crystal & space group & case & measured & functional & remark & result \\
\hline
BiPbNiMn & P3m1 & - & - & r²SCAN+rVV10 & - & ΔE$_f$ 0.0 eV atom⁻¹ \\
Fe$_2$KS$_3$ & Cmcm & - & - & r2SCAN meta-GGA & - & magnetic moment per atom 0.0 μ_B/atom \\
Ca(O2)2 & P42/n & - & - & r2SCAN meta-GGA & - & magnetic moment per atom 0.4 μ_B/atom \\
VCrKF$_6$ & F-43m & - & - & DFT (PBE) & - & atomic volume 14 A^3/atom \\
KCrS$_2$ (potassium chromium disulfide) & R-3m & start: HSE06 & - & G0W0 from HSE06 & - & G0W0 quasiparticle band gap with an HSE06 starting point 3.40 eV; G0W0/HSE06 lowest spin-allowed direct bandgap 3.63 eV; spin splitting of the conduction band edge (HSE06+G0W0) 0.18 eV; VBM spin splitting (G0W0, HSE06 starting point) 0.17 eV \\
CuPaAs$_2$ & P4/nmm & - & - & r2SCAN meta-GGA & - & density 9.80 g cm⁻³; cohesive energy 4.71 eV atom⁻¹; density of states at the Fermi level 0.709 per eV per atom \\
KPaF$_6$ (potassium hexafluoroprotactinate(V)) & Cmme & - & - & r²SCAN+rVV10 & - & atomic volume 16 A^3/atom \\
Al$_2$Hg$_5$Br$_8$ & P-1 & - & - & r²SCAN+D4 & - & atomic volume 31 A^3/atom \\
(C$_4$H$_8$S$_2$)(Br$_2$) & P-1 & - & - & r²SCAN+D4 & - & atomic volume 13 A^3/atom \\
Cd$_3$Rh$_5$GdB & P2/m & - & - & r2SCAN meta-GGA & - & density 10.71 g cm⁻³; energy above the lowest-energy combination of other phases 116 meV per atom; cohesive energy 4.43 eV atom⁻¹; density of states at the Fermi level 0.46 per eV per atom \\
CoPO$_3$F & P6$_3$mc & - & - & r²SCAN+rVV10 & - & theoretical direct gap E$_g$^dir 1.63 eV \\
ScLiS$_2$ & P2/m & - & - & r2SCAN meta-GGA & - & atomic volume 18 A^3/atom \\
ilmenite-type potassium metaantimonate & - & - & volume = 15.11 Å³/atom (diffraction) & HSE06 hybrid DFT & - & atomic volume 15 A^3/atom \\
Tc$_5$MoLi$_7$O$_{24}$ & Pmn2$_1$ & - & - & r2SCAN meta-GGA & - & ΔE$_f$ -1.9 eV atom⁻¹ \\
TeO$_2$ (tellurium dioxide) & P2$_1$2$_1$2$_1$ & - & - & r²SCAN+D4 & - & magnetic moment per atom 0.0 μ_B/atom \\
Mn$_3$O$_4$ (manganese(II,III) oxide) & Cmmm & - & Mn3O4 (hausmannite, I41/amd): ordered moment = 4.34 μB (for Mn, 4.7 K, tetrahedral A site) & r²SCAN+U & - & maximum local magnetic moment 4.23 Bohr magnetons \\
GaInCdS$_4$ & R3m & - & - & HSE06+D3 & - & magnetic moment per atom 0.0 μ_B/atom \\
TiGe$_2$ (titanium digermanide) & I4/mmm & - & TiGe2 (TiSi2 type, Fddd): density = 6.69 g/cm³ (X-ray) & r2SCAN meta-GGA & - & density 6.66 g cm⁻³; cohesive energy 4.35 eV atom⁻¹; density of states at the Fermi level 0.821 per eV per atom \\
SnCsICl$_2$ & P4/mbm & - & - & HSE06 hybrid DFT & - & theoretical VBM–CBM gap 1.1 eV \\
KCo2O4 & P21/m & double counting: following, kelvin: 600 & - & PBEsol+DMFT at 600 K, paramagnetic & probably too wide & theoretical paramagnetic-phase band gap from dynamical mean-field theory 0.4 eV \\
Fe3S4 & I-42m & element: Fe & - & PBEsol+U+V (U and V by linear response) & - & band gap calculated with PBEsol+U+V 1.16 eV \\
RaZrSe3 & Pm-3m & - & - & r²SCAN+rVV10 & - & magnetic moment per atom 0.0 μ_B/atom \\
Na2Li3AuSb2 & P63/mmc & no spin & - & r2SCAN meta-GGA & - & theoretical direct gap E$_g$^dir 0.82 eV \\
ThNCl (thorium nitride chloride) & P4/nmm & - & - & r²SCAN+rVV10 & - & density 8.10 g cm⁻³; energy above the lowest-energy combination of other phases -327 meV per atom; cohesive energy 6.67 eV atom⁻¹ \\
Ruddlesden–Popper TiEuKO$_4$ & P4/nmm & - & - & r2SCAN meta-GGA & - & ΔE$_f$ -3.0 eV atom⁻¹ \\
Sn$_2$NiSrSb & I4mm & - & - & r2SCAN meta-GGA & - & density 6.75 g cm⁻³; energy above the lowest-energy combination of other phases 77 meV per atom; cohesive energy 3.58 eV atom⁻¹; density of states at the Fermi level 0.20 per eV per atom \\
MnBePbO$_4$ & Pnma & - & - & r²SCAN+U & - & shear modulus 64 GPa; E 161 GPa \\
AlPrSi$_2$ & P-3m1 & - & - & r2SCAN meta-GGA & - & density 4.39 g cm⁻³; energy above the lowest-energy combination of other phases 27 meV per atom; density of states at the Fermi level 0.26 per eV per atom \\
EuNaPO$_4$ & I-4 & - & - & r2SCAN meta-GGA & - & atomic volume 14 A^3/atom \\
CdYCsSe$_3$ & Cmcm & - & - & DFT (PBE) & - & ΔE$_f$ -1.4 eV atom⁻¹ \\
ZrCuKS$_3$ & Cmcm & - & optical gap = 1.4 eV (at an unstated temperature, by diffuse reflectance, on a powder) & r²SCAN+rVV10 & - & theoretical VBM–CBM gap 0.8 eV \\
BiCaKI$_6$ & C2 & - & - & r2SCAN meta-GGA & - & ΔE$_f$ -1.2 eV atom⁻¹ \\